Simulation summary

optB86b-vdW predicts that tetragonal TaMoTe (P4/nmm) has a volume per atom of 20.7 A^3/atom.
r²SCAN predicts that orthorhombic Cs₂MgAgAs (Cmcm) has a volume per atom of 35.5 A^3/atom.
r2SCAN+rVV10 predicts that rhombohedral La₄Cu₂Ga₂Si₂BrF (R3m) has a volume per atom of 22.9 A^3/atom.
r²SCAN predicts that orthorhombic Ba₂LaC₁₀O₃ (Pmm2) has a volume per atom of 14.3 A^3/atom.
r2SCAN+U gives NiTc2O8 (P-3c1) a volume per atom of 15.8 A^3/atom.
r2SCAN+U gives tetragonal Ba₃Cu₃Sc₄O₁₂ (I4/mcm) a volume per atom of 13.5 A^3/atom.
r²SCAN predicts that Ru2B (P-6m2) has a volume per atom of 11.3 A^3/atom.
r2SCAN+rVV10 gives monoclinic GdZn₂CoN₁₆H₃₂Cl₈ (P2/m) a volume per atom of 9.6 A^3/atom.
r2SCAN+rVV10 predicts that hexagonal Ge2Sb2Te5 (P-3m1) has a volume per atom of 30.0 A^3/atom.
r²SCAN gives Sr3Lu2Si3O12 (Ia-3d) a volume per atom of 13.0 A^3/atom.
r2SCAN+rVV10 predicts that MgAl2TeSe3 (Cm) has a volume per atom of 26.6 A^3/atom.
r²SCAN predicts that monoclinic YAl₇N₈ (Cm) has a volume per atom of 11.3 A^3/atom.
r²SCAN gives triclinic Hf₈O₁₅F₂ (P1̄) a volume per atom of 11.5 A^3/atom.
r2SCAN+rVV10 gives tetragonal LiMgBeAlTe₄ (I4̄) a volume per atom of 28.5 A^3/atom.
r²SCAN gives tetragonal Ba₂AgReO₆ (I4/m) a volume per atom of 15.0 A^3/atom.
r2SCANh gives monoclinic W₂₄N₄₇Cl (C2) a volume per atom of 20.1 A^3/atom.
r²SCAN gives monoclinic HfNbO₄ (P2₁/c) a volume per atom of 12.3 A^3/atom.
r²SCAN predicts that tetragonal Cs₂Cu₆S₅ (I4/mmm) has a volume per atom of 19.9 A^3/atom.
r²SCAN gives YPd (Cmcm) a volume per atom of 22.3 A^3/atom.
r2SCAN+rVV10 gives rhombohedral LaBO₃ (R3m) a volume per atom of 12.0 A^3/atom. Measurements on LaBO3 (Pnma) find a volume of 12.52 Å³/atom (diffraction).
r²SCAN gives orthorhombic CuPtO₂ (Pmmm) a volume per atom of 11.9 A^3/atom.
r²SCAN predicts that delafossite AuAlO₂ (R3̄m) has a volume per atom of 11.1 A^3/atom.
rev-vdW-DF2 predicts that Ga6SbBr6Cl5 (C2) has a volume per atom of 30.7 A^3/atom.
r²SCAN predicts that orthorhombic LaTaON₂ (Pna2₁) has a volume per atom of 13.3 A^3/atom.